Simulation summary

compound  space group  case  experiment  theory  remark  EA [eV]
wurtzite CdS(11-20) surface  -  thickness t = 4.2 Å  CdS (P63mc): electron affinity 4.5 eV (n-type)  PBE  -  3.83
orthorhombic CdSSe4Zn4(1 0 0) surface  Imm2  thickness t = 6.1 Å  -  PBE  -  3.91
monoclinic ordered SnS1.5Se0.5  Cm  2D sheet, 2-layer slab  -  PBE0@PBE  doubtful  4.59
Sc4InN5  Immm  (010) surface, 4.5 Å film  -  PBEsol  -  2.93
stishovite (O2Si)  P42/mnm  (0 0 1) surface, thickness t = 8.1 Å  O2Si (amorphous): electron affinity 0.9 eV (300 K, approximate)  PBE  -  4.34
hexagonal GaSe  P-6m2  2D sheet, 4-layer slab  GaSe (phase not stated): electron affinity 3.35 eV  LDA+SOC  -  4.47
tetragonal Cs2NiO2(1 1 0) surface  I4/mmm  thickness t = 9.2 Å  -  PBEsol  -  2.77
orthorhombic ordered GeS0.5Se0.5  Pmc21  2D sheet, 4-layer slab  -  HSE06@PBE  doubtful  3.25
monoclinic B2InN4Y(0 1 0) surface  Cm  thickness t = 7.2 Å  -  PBEsol  -  3.08
orthorhombic N2OSi2(0 1 0) surface  Cmc21  thickness t = 8.3 Å  -  PBEsol+D3(BJ)  -  3.55
K2PdCl6  Fm-3m  (111) surface, 23.0 Å film  -  PBE  -  5.63
orthorhombic CSi2(1 0 0) surface  Imm2  thickness t = 6.5 Å  -  PBE  -  4.84
Na2CdSnTe4  I-42m  (100) surface, 12.3 Å film  -  PBEsol  -  4.71
GaAl3N4  Cm  (010) surface, 7.9 Å film  -  HSE06@PBE  -  2.95
periclase (MgO)  -  (1 1 0) surface, thickness t = 10.5 Å  MgO (rocksalt, Fm-3m): electron affinity 0.85 eV (300 K)  PBE0@PBE  -  2.04
tetragonal GeS2(1 1 0) surface  I-42d  thickness t = 13.8 Å  -  PBEsol  -  4.67
PdPtSSe2Te  -  2D sheet  -  MS2  doubtful  3.85
tetragonal Li3PS2Se2(1 0 0) surface  P-421m  thickness t = 15.4 Å  -  r²SCAN  -  4.04
hexagonal ClTeY(11-20) surface  P63mc  thickness t = 4.2 Å  -  PBEsol  -  3.87
monoclinic NbO4Y(1 0 0) surface  P21  thickness t = 5.1 Å  -  r²SCAN  doubtful  3.81
1T-HfSe2  -  2D sheet, 3-layer slab  -  PBE  -  5.05
AlAs3GaIn  -  (11-20) thin film, with a thickness of about 8 Å, orientation given in the ordered crystal's own axes  -  HSE06@PBE  -  3.77
2H-Te2W  -  2D sheet, 3-layer slab  -  HSE06@PBE  -  3.38
In4GaPAs4  R3m  (11-20) surface, 4.2 Å film  -  PBEsol  -  3.66
hexagonal S2W  P63/mmc  2D sheet, 2-layer slab  S2W (R3m): electron affinity 3.62 eV (film, 1 layer, inverse photoemission with UPS)  PBE  -  3.92
scheelite-type MoO4Sr(0 0 1) surface  I41/a  thickness t = 9.1 Å  -  PBE  -  3.52
rhombohedral GeS2Sb2Te2  R3m  2D sheet, layer number N = 1  -  HSE06  -  4.91
wurtzite ZnTe  P63mc  (11-20) surface, 6.4 Å film  ZnTe (cubic, F-43m): electron affinity 3.5 eV  HSE06@PBE  -  3.25
trigonal SSe2TeZn4(11-20) surface  P3m1  thickness t = 6.0 Å  -  HSE06@PBE  -  3.17
rhombohedral GaInO4Zn(11-20) surface  R3m  thickness t = 6.7 Å  -  r²SCAN  -  4.40
theta-Al2O3  C2/m  (100) surface, 5.8 Å film  Al2O3 (phase not stated): electron affinity 1 eV  rev-vdW-DF2  -  2.90
monoclinic HfSe8TiZr2  P2/m  2D sheet, layer number N = 1  -  LDA  -  5.62